First-principles data

crystal	symmetry	system	method	mean atomic volume [Å³/atom]	measured
LaAgAu	Pnma, No. 62	-	r2SCAN	24.0	-
Li₂IrAuZn₂	P3̄m1, No. 164	-	r2SCAN	14.0	-
lanthanum cobalt oxide (LaCoO₃)	R3̄c, No. 167	-	PBE	11.3	LaCoO3 (Pm-3m): volume = 11.15 Å³/atom (diffraction)
Rb₄Na₁₅LiO₁₀	C2, No. 5	-	r2SCAN	15.1	-
polonium(IV) oxide (PoO₂)	Pbcn, No. 60	spin polarisation off	r2SCANh	15.6	PoO2 (Fm-3m): volume = 15.33 Å³/atom (diffraction)
Li₄Al₃H₁₂(BH₄)	I4̄, No. 82	-	r2SCAN	12.9	-
BaBeSi₂Te₆	I4/mcm, No. 140	-	r2SCAN+rVV10	34.3	-
KB6	Pm-3m	-	PBE	10.8	-
lithium hexachloroindate (Li₃InCl₆)	P1, No. 1	-	r2SCAN+rVV10	19.8	-
TlAgCdS₂	I4̄m2, No. 119	-	r2SCAN	24.1	-
Cs2CuAuH6	I4/mmm	-	r2SCAN	17.9	-
ZrMnBe	Cmcm, No. 63	-	r2SCAN	14.8	-